1. ordered Mg0.5Zn0.5O [#156], under uniaxial strain of +1.5% in the [0001] direction: PBEsol volume 11.9 Å³ per atom
2. CuLaZn [#44]: PBE E_f -0.29 eV/atom
3. BiKO6Ti2 [#121]: PBEsol crystal density 6.261 g/cm3, mean nearest-neighbor separation 2.075 Å, a-axis length 5.439 Å, unit-cell parameter c 7.887 Å, average distance from the Bi site to its 12 nearest neighbors 2.745 Å [experiment: K0.5Bi0.5TiO3 (alloy, tetragonal, P4mm): density 5.77 g/cm³ (ceramic, 298 K, X-ray density, powder XRD Rietveld)]
4. ordered GaTe0.5Se0.5 [#160]: GW (G0W0 from PBE) calculated minimum direct band gap 0.814 eV [experiment: GaTe0.5Se0.5 (alloy, monoclinic, C2/m): band gap 1.8 eV (nanostructure, photoluminescence)]
5. Mg4SiGe [P4/mmm], -3% uniaxial strain along [100]: PBEsol+D3(BJ) calculated VBM–CBM gap 0.00 eV
6. MgS2SeZn2 [#156], (0001) in-plane biaxial strain of -3%: GW (G0W0 from PBEsol) calculated VBM–CBM gap 2.56 eV
7. ordered CdS0.5Se0.5 [#115]: MACE-MPA-0 (machine-learned potential) (remark: without LO-TO splitting) maximum zone-center phonon frequency (no LO-TO splitting) 227 cm^-1
8. C2PbTi4Zn [#187], under uniaxial strain of -2% in the [11-20] direction: PBE (remark: doubtful: the average over energy may be far from the value at the Fermi level itself, and can even change the other way) N(E) within ~0.2 eV of E_F 0.476 states/eV per atom
9. C2TaTi [#12], uniaxial strain ∥ [001]: +2.25%, transverse dimensions constant: TPSS N(E) within ~0.2 eV of E_F 0.296 states/eV per atom
10. GeO8Si2Zr [#143]: rigid-ion Morse (force field) volume 20.3 Å³ per atom
11. BMnN2 [#164], at a pressure of 8 GPa: rev-vdW-DF2 (remark: doubtful) net magnetic moment μ 0.08 Bohr magnetons per atom
12. TiSi2NbC4 [P3m1], -0.8% biaxial strain in the (0001) plane: PBEsol volume 11.7 Å³ per atom
13. cinnabar-phase HgSe [P3121]: PBE N(E) within ~0.4 eV of E_F 0.351 states/eV per atom
14. Se4WZr [#156]: rSCAN (remark: doubtful: it includes the strain energy of another functional's geometry) E_f -0.85 eV/atom
15. Cl6CsInLiRb [#216]: PBEsol crystal density 3.509 g/cm3, mean nearest-neighbor separation 2.734 Å, a-axis length 10.15 Å, average distance from the Li site to its 6 nearest neighbors 2.562 Å
16. bcc tungsten: PBEsol bulk modulus B 325 GPa [experiment: bulk modulus 310 GPa (bcc, 298 K)]
17. Ag2Te (silver telluride) [#64]: PBEsol N(E) within ~0.2 eV of E_F 0.115 states/eV per atom, Hill-averaged shear modulus G_H 11.15 GPa, E_VRH 31.72 GPa, ΔE relative to P21/c 61.78 meV per atom, Poisson's ratio from the Hill-averaged bulk and shear moduli 0.423, polycrystalline longitudinal sound velocity 3.150 km/s
18. MoN (molybdenum mononitride) [#186]: PBE N(E) within ~0.2 eV of E_F 0.634 states/eV per atom
19. Cs2I6PbSn [#83], (001) in-plane biaxial strain of -1%: PBEsol strain along the (001) plane normal 0.477 %
20. ReO3 (rhenium trioxide) [#182]: PBEsol lowest zone-centre optic mode frequency (negative when imaginary) 197.5 cm^-1
21. ordered MoS0.5SeTe0.5 [#156], (0001) in-plane biaxial strain of +1.5%: rSCAN calculated VBM–CBM gap 0.40 eV
22. Nb3O8V [#65], under uniaxial strain of -2% in the [010] direction: PBEsol (remark: not the ground state) net magnetic moment μ 0.27 Bohr magnetons per atom
23. gamma-gallium selenide, (0001) in-plane biaxial strain of +1.2%: rev-vdW-DF2 electron effective mass 0.08 mₑ [experiment: unstrained GaSe (phase not stated): electron mass 0.5 m_e (in the basal plane, indirect-gap conduction band minimum)]
24. Al2As3In [#156], using the InAl2P3 cell parameters: PBE electron effective mass 0.32 mₑ